First-principles data

Compound & Space group & Case & Functional & Remark & Result & observed \\
\hline
Hf3NbO8 & P-4m2 & -2.25% biaxial strain in the (001) plane & r2SCAN meta-GGA & - & mean in-plane normal stress in the tension-positive convention -15.13 GPa & - \\
ordered Mg$_{0.25}$Cd$_{0.75}$S$_{0.625}$Se$_{0.375}$ & #156 & - & DFT (PBEsol) & - & harmonic mean of the directional hole effective masses 0.366 m_e & - \\
HfSbV & #139 & +1% biaxial strain in the (110) plane & vdW-DF-cx & - & electronic DOS in a window of about ±0.2 eV centered on the Fermi energy 0.584 states/eV per atom & - \\
NiGa2P3 & Cm & - & AM05 & - & theoretical bandgap energy 0.00 eV & - \\
LaMgNO & #29 & - & mBJ & doubtful & electron band mass 1.48 m_e & - \\
Cu2Ag7 & P-31m & at 6 GPa & HSE03 & - & electronic DOS in a window of about ±0.2 eV centered on the Fermi energy 0.207 states/eV per atom & - \\
Mg$_{2}$Y$_{3}$ & #123 & at 3 GPa & optPBE-vdW & - & V/N 26.6 A^3/atom & - \\
C$_{2}$HfV$_{2}$ & #166 & - & optB88-vdW & doubtful: it includes the strain energy of another functional's geometry & ΔE$_{f}$ -0.64 eV per atom & - \\
Au$_{2}$FeGa & #225 & - & DFT-LDA & not the ground state & ΔE$_{f}$ 0.08 eV per atom & - \\
Rb$_{3}$TaTe$_{4}$ & #217 & - & PET-OMat-S (machine-learned potential) & without LO-TO splitting & highest optical phonon frequency at Γ 202 cm-1 & - \\
GeO$_{4}$Pb$_{2}$ & #139 & - & MS0 & - & ΔE$_{f}$ -1.30 eV per atom & - \\
LiMgFeO3 & Imm2 & +1.5% uniaxial strain along [001], other dimensions held & SCAN & - & net magnetic moment μ 0.00 μB/atom & - \\
Zr2TiWSi4 & Pm & +2.25% biaxial strain in the (001) plane, other dimensions held & r2SCAN meta-GGA & - & average nearest-neighbor distance 2.573 Å; shortest W–X distance (X in the first shell) 2.617 Å; longest W bond length in the first coordination shell 2.867 Å & - \\
Cl$_{6}$CrCs$_{2}$In & #225 & - & MVS & not the ground state & electron band mass 1.21 m_e & - \\
Co$_{2}$Si$_{3}$Ti$_{3}$ & #63 & +2.4% uniaxial strain along [010] & r2SCAN meta-GGA & - & electronic DOS in a window of about ±0.4 eV centered on the Fermi energy 0.734 states/eV per atom; strain energy per atom 4.695 meV atom⁻¹; applied uniaxial stress (σ > 0 for tension) 4.907 GPa & - \\
Te & #76 & - & HSE12s & - & theoretical bandgap energy 0.53 eV & Te (P3121): band gap 0.34 eV (at 10 K, by optical absorption, on a single crystal) \\